Simulation summary

Experiment gives NaMgPO4 (P212121) a volume of 10.93 Å³/atom (diffraction).
Q: What does r²SCAN+rVV10 give for NaMgPO4 [Pna21]?
A: The volume is 13 Å³/atom.